formula	symmetry	case	theory	remark	result	measured
MgBeGaF7	P213	-	r2SCAN+U, scaled to measurement	-	Mn²⁺ luminescence energy from r2SCAN+U 2.50 eV	-
Gd3O4	P-3m1	-	r2SCAN	-	magnetic moment 0.00 μB/atom	-
Ga4Al2O9	C2/m	(100) surface	r2SCAN	-	IP 7.16 eV	-
WO(P2O7)	C2/m	-	r2SCAN+rVV10	-	density 4.65 g/cm^3; ΔE vs. competing phases -13 meV atom⁻¹; E_coh per atom 5.77 eV atom⁻¹	-
Li2Ag8Be5Ge4SiS20	I-4	Ga_Ge	the study of a defect (r2SCAN, against HSE06's band edges)	-	defect formation energy at mid-gap under the most favorable growth conditions 0.05 eV	-
AgPt2IrSe6	P-31m	-	r2SCAN+rVV10	-	density 8.77 g/cm^3; ΔE vs. competing phases 60 meV atom⁻¹; E_coh per atom 4.25 eV atom⁻¹	-
Ca3VAs3	Pnma	(001) surface	r2SCAN	on (001), N next to Ca, H to As	dissociative chemisorption energy of NH3 with fragments on neighbouring sites at the r²SCAN level -0.73 eV	-
monoclinic arsenic tritelluride	-	-	r2SCAN+rVV10	-	cell volume per atom 29.3 Å^3/atom	volume = 28.35 Å³/atom (300 K, diffraction)
LiZr2N3	R3m	-	DD-r2SCANH with spin-orbit coupling	-	calculated E_gap 3.20 eV	-
Sc4V2O11	P-1	-	r2SCAN+U	-	compression modulus 114 GPa	-
TiTa3Al8	P4/mmm	-	r2SCAN	-	modulus of elasticity in shear 105 GPa; E 253 GPa	-
Sr3Cd2As2Se2	R-3m	(10-17) surface	r2SCAN	-	IP 3.94 eV	-
Sm2Pt3Ge5	Ibam	(101) surface	r2SCAN	-	surface energy γ 0.91 J m-2	-
SrY3Si4	P-1	-	r2SCAN+rVV10	the magnetic order is undecided	magnetic moment 0.06 μB/atom	-
TiPdPt2	P4/mmm	-	r2SCAN	-	magnetic moment 0.00 μB/atom	-
Na6BiTaO8	P2	(011) surface	r2SCAN	-	surface energy γ 0.66 J m-2	-
K2TiS3	Cmcm	(001) surface	r2SCAN+rVV10	-	surface energy γ 0.38 J m-2	-
WMo35N19	Cm	-	r2SCAN	-	magnetic moment 0.00 μB/atom	-
Hg3ScHf5N5	P3m1	-	r2SCAN	-	mean specific surface energy of the Wulff polyhedron 0.94 J m-2; surface area fraction of the dominant form on the equilibrium crystal shape 55 %; flatness of the minimum-surface-energy crystal shape 2.48; degree of elongation of the equilibrium particle shape 1; sphericity of the Wulff shape 0.75; E_f of a 5 nm nanoparticle -1.305 eV atom⁻¹	-
Al3SbTe3	Pmn21	-	HSE06	-	calculated E_gap 1.65 eV	-
MgNb2O6 (magnesium niobate)	P3	-	r2SCAN	-	density 4.89 g/cm^3; ΔE vs. competing phases 52 meV atom⁻¹; E_coh per atom 6.45 eV atom⁻¹	MgNb2O6 (columbite, Pbcn): density = 5.04 g/cm³
Ba2ZrSe2S2	I4/mmm	-	HSE06	-	calculated E_gap 1.09 eV	-
Be3ReO2(OH)N2	Pm	-	r2SCAN+rVV10	-	compression modulus 207 GPa	-
Zr8Sn2N7	P-3m1	(0001) surface	r2SCAN+rVV10	-	electron work function 5.14 eV	-
K3Sc7Zr3S15	Cm	-	PBEsol	-	compression modulus 49 GPa	-
Li4Sr2CaSi2N6	C2/m	-	an estimate of Ce³⁺'s light (PBEsol ΔSCF and a learned potential's force constants)	-	predicted Stokes shift ΔS of the Ce³⁺ activator 0.18 eV; predicted full width at half maximum of each of the two Ce³⁺ emission sub-bands at 300 K 176 meV	-
Ni2Ga3	P-3m1	-	r2SCAN	-	compression modulus 144 GPa	-
BaReSbO7	R-3	-	r2SCAN	-	mean specific surface energy of the Wulff polyhedron 0.31 J m-2; surface area fraction of the dominant form on the equilibrium crystal shape 55 %; flatness of the minimum-surface-energy crystal shape 2.49; degree of elongation of the equilibrium particle shape 1; sphericity of the Wulff shape 0.79; E_f of a 5 nm nanoparticle -2.058 eV atom⁻¹	-
KMg2Al2SbTe4	C2	-	r2SCAN+rVV10	-	magnetic moment 0.00 μB/atom	-
ZnRuN2	I-42d	(102) surface	r2SCAN	-	electron work function 4.98 eV	-
LiSrSb	Pnma	(210) surface	r2SCAN+rVV10	-	surface energy γ 0.74 J m-2	-
Au2SiO3	C2/c	-	r2SCAN	-	cell volume per atom 15.9 Å^3/atom	-